Computed values

In3AsS2 (C2/m) was studied in r2SCAN, where its density of states within about 0.4 eV of the Fermi level equals 0.251 states/eV per atom.
Ru2CuAl6 (P-3m1) was studied in PBEsol, where its volume equals 16 Å³ per atom.
TaZnGaGe (I-4m2) was studied in HISS, where its lowest optical phonon at the zone centre (negative if imaginary) equals 67.59 cm⁻¹.
BeZn3S4 (P-4m2) was studied in MACE-MPA-0+D3(BJ) (machine-learned potential), where its lowest optical phonon at the zone centre (negative if imaginary) equals 78.86 cm⁻¹.
BaNiGa (P63/mmc) was studied in HSE03, where its calculated band gap equals 0.0 eV.
Within PET-MAD-S 1.6 (machine-learned potential), MoRu2Zn (Fm-3m) (at 10 GPa) (remark: without LO-TO splitting) is found to have a highest zone-center phonon of 253 cm⁻¹.
Within PBEsol, In2CuAu (Amm2) is found to have a density of states within about 0.2 eV of the Fermi level of 0.336 states/eV per atom.
In experiments on VNb (alloy, Im-3m), the bulk modulus is 153.8 GPa (from elastic constants measured by in-situ neutron diffraction). Within PBEsol, VNb (Fd-3m) is found to have a bulk modulus of 184 GPa.
Within PBEsol, Co4Al3Ge (P4/mmm) (-3% biaxial strain in the (001) plane, other dimensions held) is found to have a lowest optical phonon at the zone centre (negative if imaginary) of 125.1 cm⁻¹.
Within PBEsol, TiNbSiC (P-3m1) is found to have a calculated band gap of 0.0 eV.
Within PET-OMAD-S (machine-learned potential), WCo2Al3 (P4/mmm) is found to have a bulk modulus of 187 GPa.
Sc5AlN6 (Pmmm) was studied in PET-OMAD-S (machine-learned potential), where its lowest optical phonon at the zone centre (negative if imaginary) equals 85.12 cm⁻¹.
Within LDA, MgAg5 (F-43m) is found to have a calculated band gap of 0.0 eV.
Within PBEsol, Sn2GeSi9 (P3m1) (+2.4% uniaxial strain along [0001], other dimensions held) is found to have a density of states within about 0.4 eV of the Fermi level of 0.153 states/eV per atom, an energy relative to the unstrained cell of 6.468 meV/atom and a uniaxial stress, positive in tension of 3.787 GPa.
Within PBEsol, BaSrPtGa (R3m) (at 2 GPa) (remark: without LO-TO splitting) is found to have a highest zone-center phonon of 198 cm⁻¹.
YSeI (Pmmn) (-2% biaxial strain in the (001) plane) was studied in HSE06+D3 (remark: without LO-TO splitting), where its highest zone-center phonon equals 226 cm⁻¹.
Within vdW-DF3-opt2, In6N2P2SbAs (P1) (remark: doubtful: it includes the strain energy of another functional's geometry) is found to have a formation energy of 0.0 eV per atom.
VWP2 (P-3m1) was studied in SOGGA, where its density of states within about 0.4 eV of the Fermi level equals 0.413 states/eV per atom.
Within BEEF-vdW, CsRb3AuBr3 (Amm2) is found to have a formation energy of -1.6 eV per atom.
LiScPb2O6 (R3) (+0.8% uniaxial strain along [11-20]) was studied in MACE-MPA-0 (machine-learned potential), where its energy relative to the unstrained cell equals 0.349 meV/atom and its uniaxial stress, positive in tension equals 1.078 GPa.
Measurements on unstrained ZnTe (F-43m) find a band gap of 2.26 eV. ZnTe (F-43m) (+1.5% uniaxial strain along [111], other dimensions held) was studied in HSE06, where its calculated smallest direct gap equals 2.135 eV.
When unstrained ZnSe (wurtzite, P63mc) is measured, the band gap is 2.83 eV (300 K). Within rMS-RPBEl, wurtzite ZnSe (P63mc) (+0.5% uniaxial strain along [11-20]) is found to have a calculated band gap of 1.6 eV.
CdIn2Te2Se2 (C2) was studied in PBEsol, where its calculated band gap equals 0.7 eV.
In2CuGa3O6 (C2/m) (+1.5% biaxial strain in the (001) plane) was studied in LDA, where its density of states within about 0.4 eV of the Fermi level equals 0.217 states/eV per atom.
Mg3ZnO4 (P4/mmm) (-1.5% uniaxial strain along [100]) was studied in rigid-ion Morse (force field), where its energy relative to the unstrained cell equals 1.791 meV/atom and its uniaxial stress, positive in tension equals -4.117 GPa.
MgCd2Zn2S5 (Imm2) (-1% biaxial strain in the (001) plane) was studied in mBJ, where its calculated smallest direct gap equals 3.137 eV.
Sr2AuP (R-3m) was studied in WC (remark: doubtful: it relaxed to a cell whose proportions differ from the given one's by over 8%; without LO-TO splitting), where its highest zone-center phonon equals 220 cm⁻¹.
Within PET-OMAD-S (machine-learned potential), Zn2HgAsI3 (Pm) is found to have a formation energy of -0.4 eV per atom.
CdSnZn2Te4 (I-4) was studied in HSE06, where its formation energy equals -0.4 eV per atom.
Hf2Nb2In (I4/mmm) was studied in r2SCAN, where its density of states within about 0.2 eV of the Fermi level equals 0.838 states/eV per atom, its Drude plasma energy (mean over directions) equals 4.763 eV, its Drude plasma energy (in the basal plane) equals 5.619 eV, its Drude plasma energy (along c) equals 2.221 eV, its resistivity times mean free path, ρλ (mean over directions) equals 10.51 10⁻¹⁶ Ω m² and its resistivity times mean free path, ρλ (in the basal plane) equals 7.610 10⁻¹⁶ Ω m².
Sc2CoAg (P4/mmm) was studied in LDA, where its density of states within about 0.2 eV of the Fermi level equals 0.786 states/eV per atom, its mean Fermi velocity equals 3.740 10⁵ m/s, its spin polarisation near the Fermi level equals -1.98 % and its largest spin moment on one atom equals 0.324 μB.
Ta2Ti (I4/mmm) was studied in PET-OMAD-S (machine-learned potential), where its elastic constant C44 equals 21.37 GPa, its Poisson's ratio (Hill average) equals 0.425, its longitudinal speed of sound in a polycrystal equals 3.662 km/s, its transverse speed of sound in a polycrystal equals 1.321 km/s and its elastic Debye temperature equals 173.1 K.